First-principles data

| Crystal | Symmetry | System | experiment | Functional | Remark | Result |
|---|---|---|---|---|---|---|
| Sn₂Ge₂SSe₃ | Pm | ε_[100] = +1.2%, uniaxial | - | rev-vdW-DF2 | - | lattice constant a 4.419 Å; lattice constant b 3.996 Å; lattice constant c 11.35 Å; density 5.401 g/cm³; mean distance to the nearest neighbour 2.605 Å; shortest distance from Ge to its first shell of neighbours 2.442 Å |
| HfSiO₄ | F-43m | at a pressure of 1.5 GPa | HfSiO4 (I41/amd) at ambient pressure: volume 10.73 Å³/atom (diffraction) | PET-OMat-S (machine-learned potential) | - | volume 23.0 Å³ per atom |
| Zr₃Ge₃N₈ | R3 | - | - | GGA-PBEsol | - | calculated band gap 2.21 eV |
| Ti₂Si₄C₅ | R-3m | - | - | rVV10 | - | energy of formation -0.21 eV per atom |
| Hf₂Se₃S | - | nanosheet, +0.8% uniaxial strain along the shortest lattice vector | - | GGA-PBE | - | calculated band gap 0.71 eV |
| paraelectric LiNbO₃ | - | ε_[1-100] = +2%, uniaxial | - | optB88-vdW | doubtful | hole mass (harmonic mean over directions) 1.859 m_e |
| In₂BSb₃ | I-4m2 | - | - | LDA | without LO-TO splitting | top optical phonon 466 cm⁻¹ |
| KRe₂S₆ | Fd-3m | at a pressure of 8 GPa | - | GGA-PBE | - | density of states within about 0.4 eV of the Fermi level 0.796 states/eV per atom |
| In₂AlP₂As | Imm2 | ε_[010] = -3%, uniaxial | - | GW (G₀W₀@PBE) | - | calculated band gap 1.65 eV |
| Ge₉Sn₂Si | Cm | ε_[001] = +1.5%, uniaxial | - | r²SCAN | - | volume 24.7 Å³ per atom |
| CdHgBeTe3 | P3m1 | +1.5% uniaxial strain along [1-100] | - | MACE-MPA-0 (machine-learned potential) | - | volume 32.2 Å³ per atom |
| Sr₂RuSnO₆ | P4/mmm | at a pressure of 2 GPa | - | SCAN | not the ground state | density of states within about 0.2 eV of the Fermi level 0.187 states/eV per atom |
| Li2AgSn | F-43m | - | volume 17.58 Å³/atom (diffraction) | PET-MAD-S 1.6 (machine-learned potential) | - | volume 17.5 Å³ per atom |
| Co₃Pd₂Ni₂ | R3m | - | - | GGA-PBE | - | lattice constant a 2.616 Å; lattice constant c 43.86 Å; density 9.719 g/cm³; mean distance to the nearest neighbour 2.529 Å; shortest distance from Pd to its first shell of neighbours 2.616 Å; longest distance from Pd to its first shell of neighbours 2.666 Å |
| Fe3Co5 | Pmm2 | - | - | revTPSS | - | net moment 2.14 μB per atom |
| Zr4AgCu | C2/m | +1.5% uniaxial strain along [010] | - | GGA-PBEsol | - | density of states within about 0.2 eV of the Fermi level 0.656 states/eV per atom; energy relative to the unstrained cell 1.333 meV/atom; uniaxial stress, positive in tension 1.501 GPa |